First-principles data

Crystal & Space group & Case & Theory & Remark & Result & lab value \\
\hline
NaIrPb$_{2}$O$_{6}$ & R3, rhombohedral & H$_{\mathrm{i}}^{0}$, 40-atom host supercell, chemical potentials taken from the elemental phases & r2SCAN meta-GGA & - & E$_{form}$ -0.8 eV & - \\
Nb$_{2}$Ti$_{3}$C$_{5}$ & C2/m, monoclinic & - & DFT-LDA & doubtful: it includes the strain energy of another functional's geometry & formation enthalpy -0.8 eV atom⁻¹ & - \\
TaP & I4$_{1}$md, tetragonal & Al$_{\mathrm{i}}^{0}$, 36-atom simulation cell & r2SCAN meta-GGA & - & greatest distance moved by any host atom 0.283 angstrom & - \\
ordered CuIn$_{0.5}$Al$_{0.5}$S$_{1.5}$Te$_{0.25}$Se$_{0.25}$ & P1, triclinic & - & GGA-PBEsol & - & electron band mass 0.12 m_e & - \\
RbMgAgTe$_{2}$ & I$\bar{4}$m2, tetragonal & - & SOGGA & - & atomic volume 30 Å^3/atom & - \\
PtTeCl$_{2}$ & P2$_{1}$/m, monoclinic & Bi$_{\mathrm{Pt}}$, 1 out of 8 & r2SCAN-L & doubtful: it includes the strain energy of another functional's geometry & substitutional energy 0.2 eV & - \\
YZn$_{3}$ & Pnma, orthorhombic & - & r2SCAN meta-GGA & - & atomic volume 18 Å^3/atom & volume = 18.62 Å³/atom (diffraction) \\
ordered Zn$_{0.6}$Cd$_{0.4}$S$_{0.6}$Se$_{0.4}$ & Immm, orthorhombic & - & r2SCAN meta-GGA & - & calculated band-gap energy 0.0 eV & - \\
NbV4Mn5 & P4/mmm & - & GGA-PBEsol & - & bulk modulus B$_{0}$ 256 GPa & - \\
Bi$_{2}$Sb$_{4}$Se$_{3}$Te$_{6}$ & Cm, monoclinic & free-standing 2D crystal, 1L & PET-MAD-S 1.6+D3(BJ) (machine-learned potential) & - & cleavage energy 0.3 J m⁻² & - \\
Bi$_{2}$OSF$_{2}$ & Pmc2$_{1}$, orthorhombic & - & r2SCAN meta-GGA & doubtful & electron band mass 0.66 m_e & - \\
(010)-oriented ordered GaP$_{0.2}$As$_{0.6}$Sb$_{0.2}$ surface & Cm, monoclinic & 8.1 Å thick layer & HSE06 hybrid DFT & - & calculated band-gap energy 1.6 eV & - \\
(010)-oriented Ti$_{3}$Ru$_{3}$Ni$_{2}$Al$_{2}$ surface & Amm2, orthorhombic & 8.3 Å thick layer & vdW-DF2 & - & workfunction 4.8 eV & - \\
scheelite-type LuPO$_{4}$ & - & v$_{\mathrm{Lu}}^{0}$, 24-atom simulation cell & SOGGA11 & doubtful: the moment doesn't fit the electron count, so bands are partly filled on this k-mesh & net spin magnetization integrated over the cell 2.249 Bohr magnetons; maximum local spin moment 0.323 Bohr magnetons & - \\
ordered HfPtS$_{1.5}$Se$_{2.5}$ & Cm, monoclinic & - & HSE06+D3 & - & calculated band-gap energy 1.2 eV & - \\
TaVFe$_{2}$P$_{2}$ & Pmn2$_{1}$, orthorhombic & - & r2SCAN meta-GGA & - & mean nearest-neighbour (NN) distance of tantalum for a coordination number of 15 2.760 angstrom & - \\
(110)-oriented CuSnSb$_{2}$ surface & I$\bar{4}$2d, tetragonal & 10.9 Å thick layer & DFT-LDA & - & workfunction 4.8 eV & - \\
LuCo$_{3}$B$_{2}$ & P6/mmm, hexagonal & H$_{\mathrm{i}}^{0}$, 36-atom simulation cell & r2SCAN+rVV10 & - & density of states N(E) averaged over approximately E$_{F}$ ± 0.4 eV 0.508 states/eV per atom & - \\
Ba$_{3}$Zn$_{2}$Sn$_{2}$ & C2/m, monoclinic & - & HSEsol & - & density of states N(E) averaged over approximately E$_{F}$ ± 0.4 eV 0.468 states/eV per atom & - \\
Mg$_{2}$Y$_{3}$In & P$\bar{3}$m1, trigonal & - & GGA-PBEsol & - & density of states N(E) averaged over approximately E$_{F}$ ± 0.2 eV 0.938 states/eV per atom; G$_{H}$ 29.84 GPa; E$_{Hill}$ 75.10 GPa; C$_{11}$ 109.2 GPa; C$_{12}$ 30.92 GPa; C$_{13}$ 16.33 GPa & - \\
ordered In$_{0.75}$Ga$_{0.25}$Sb$_{0.25}$As$_{0.75}$ & Pm, monoclinic & - & r2SCAN meta-GGA & doubtful: the cell and its end members may not have kept one structure & ΔH$_{mix}$ relative to In$_{3}$GaAs$_{4}$ (Amm2) and In$_{3}$GaSb$_{4}$ (Amm2) 22.92 meV/atom & - \\
BaCuZnAl & R3m, rhombohedral & Cd$_{\mathrm{Al}}$, 1 out of 8 & N12 & - & density of states N(E) averaged over approximately E$_{F}$ ± 0.4 eV 0.530 states/eV per atom & - \\
TaWMo$_{2}$Se$_{8}$ & Imm2, orthorhombic & Ga$_{\mathrm{Mo}}$, 1 out of 4 & rMS-RPBEl & doubtful: the cells may differ in a second way, such as a distortion that only some of them made, so their differences needn't come from the stated change & density of states N(E) averaged over approximately E$_{F}$ ± 0.4 eV 0.457 states/eV per atom & - \\
(10$\bar{1}$0)-oriented Sr$_{2}$Zn$_{6}$Ga$_{3}$ surface & P$\bar{6}$2m, hexagonal & 6.7 Å thick layer & HSE06 hybrid DFT & doubtful & density of states N(E) averaged over approximately E$_{F}$ ± 0.2 eV 0.423 states/eV per atom & - \\
CaMgAu4In2 & C2/m & - & PET-OMat-S (machine-learned potential) & doubtful & atomic volume 21 Å^3/atom & - \\
In$_{4}$NAs$_{3}$ & P2$_{1}$, monoclinic & Fe$_{\mathrm{In}}$ (site 2 of 4), 1 out of 16 & GGA-PBEsol & doubtful: the moment doesn't fit the electron count, so bands are partly filled on this k-mesh & net spin magnetization integrated over the cell 2.884 Bohr magnetons; maximum local spin moment 2.536 Bohr magnetons & - \\
MgScHfFe & P4mm & neutral Hf-on-Fe antisite, 32-atom cell, from the pure elements & HSE06 hybrid DFT & doubtful: it includes the strain energy of another functional's geometry & E$_{form}$ 2.2 eV & - \\
BaTiF$_{5}$ & C2/c, monoclinic & v$_{\mathrm{F}}^{0}$ (site 1 of 3), 42-atom host supercell, chemical potentials taken from the elemental phases & r2SCAN+D3(BJ) & - & E$_{form}$ 6.4 eV & - \\
Ag$_{2}$CuAlSe$_{4}$ & I$\bar{4}$, tetragonal & Co$_{\mathrm{Cu}}$, 1 out of 4 & HISS & doubtful & net spin magnetization integrated over the cell 3.855 Bohr magnetons & - \\
Ag$_{7}$Al$_{3}$ & P1, triclinic & v$_{\mathrm{Ag}}^{0}$ (site 5 of 7), 30-atom simulation cell & DFT-LDA & - & density of states N(E) averaged over approximately E$_{F}$ ± 0.4 eV 0.286 states/eV per atom & - \\
CaVF$_{5}$ & C2/c, monoclinic & - & GGA-PBEsol & - & maximum local spin moment 1.582 Bohr magnetons & - \\
(001)-oriented V$_{4}$Rh surface & C2/m, monoclinic & 13.1 Å thick layer & rev-vdW-DF2 & doubtful: it includes the strain energy of another functional's geometry & γ$_{surf}$ 3.1 J m⁻² & - \\